When PtSn4 [Ccce, No. 68] (uniaxial [001] strain of +3%) is calculated with MS2, the density of states within about 0.2 eV of the Fermi level is 0.298 states/eV per atom.
When rutile O2V (-1.5% axial strain along [001] at fixed cross-section) is calculated with DFT (PBEsol), the mean distance to the nearest neighbour is 1.897 Å, the shortest distance from O to its first shell of neighbours is 1.897 Å and the longest distance from O to its first shell of neighbours is 1.911 Å.
We ran PBE+D3(BJ) on Pt3S2Se4 [Cm] and found that its volume is 18.9 Å³ per atom.
When AlN [Pa-3, No. 205] is calculated with DFT (PBEsol) (remark: doubtful: it includes the strain energy of another functional's geometry), the energy relative to the wurtzite structure is 398.8 meV/atom.
We ran SCAN on Ge4PdPt2Ru [Pm, No. 6] and found that its density of states within about 0.2 eV of the Fermi level is 0.198 states/eV per atom.
When Mg5Se4Te [I-4m2] is calculated with DFT (PBEsol), the energy of formation is -1.13 eV per atom.
When O6PbSr2Zr [Fm-3m, No. 225] is calculated with DFT (r2SCAN), the calculated band gap is 3.16 eV.
When AuCuSn8 [C222, No. 21] (uniaxial [100] strain of +2%) is calculated with DFT (PBEsol), the longest distance from Au to its first shell of neighbours is 2.917 Å and the mean transverse strain is -0.677 %.
We ran DFT (PBE) on C3Si [P-4m2, No. 115] and found that its elastic Debye temperature is 1447 K.
When NiRu5 [P-3m1, No. 164] is calculated with DFT (PBE), the density of states within about 0.4 eV of the Fermi level is 1.028 states/eV per atom.
When HfN3TiZr [P3m1, No. 156] (+1.5% (0001) biaxial strain) is calculated with DFT (PBEsol), the strain normal to the (0001) plane is -1.219 %.
We ran DFT (PBE) on Mg5O7Zn2 [I4/mmm, No. 139] (remark: without LO-TO splitting) and found that its top optical phonon is 639 cm⁻¹.
We ran SevenNet-0 (machine-learned potential) on body-centered cubic Ni and found that its energy relative to the fcc structure is 72.81 meV/atom.
When L12 YPt3 [Pm-3m] is calculated with DFT (PBEsol), the density of states within about 0.2 eV of the Fermi level is 0.683 states/eV per atom and the mean Fermi velocity is 4.140 10⁵ m/s.
When InMg4Y [F-43m, No. 216] is calculated with DFT (LDA), the density of states within about 0.2 eV of the Fermi level is 0.643 states/eV per atom.
We ran DFT (LDA) on Au2PdSn [P-6m2, No. 187] and found that its energy of formation is 0.00 eV per atom.
When VMo3Se5Te3 [P3m1] is calculated with DFT (PBE) (remark: doubtful: it includes the strain energy of another functional's geometry), the energy of formation is -0.49 eV per atom.
Experiment gives unstrained O3PbZr (Pbam) a volume of 14.25 Å³/atom (300 K, diffraction). We ran CHGNet 0.3.0 (machine-learned potential) on O3PbZr [P4mm, No. 99] (+0.75% (100) biaxial strain) and found that its volume is 15.5 Å³ per atom.
When Ge3O8Sn5 [Imm2, No. 44] (+1.5% (001) biaxial strain) is calculated with DFT (r2SCAN), the mean electron mass is 0.26 electron masses.
We ran PBE+D3(BJ) on S5SeSn3 [P3m1, No. 156] (at 1.5 GPa) and found that its lattice constant a is 3.677 Å, its lattice constant c is 16.93 Å, its density is 4.988 g/cm³, its mean distance to the nearest neighbour is 2.592 Å, its shortest distance from Sn to its first shell of neighbours is 2.579 Å and its longest distance from Sn to its first shell of neighbours is 2.677 Å.
When H4O3Sr [Pmc2_1, No. 26] (-0.8% (100) biaxial strain) is calculated with HSE06@PBE, the calculated band gap is 6.25 eV.
When GaLiO2 [P4/mmm, No. 123] (+1.6% axial strain along [001] at fixed cross-section) is calculated with DFT (LDA) (remark: without LO-TO splitting), the top optical phonon is 640 cm⁻¹.
We ran DFT (r2SCAN) on Hf6NbC4N3 [R3m] and found that its energy of formation is -1.38 eV per atom.
We ran DFT (PBEsol) on SSeSn2 [Pmm2, No. 25] (uniaxial [010] strain of -0.5%) and found that its volume is 25.1 Å³ per atom.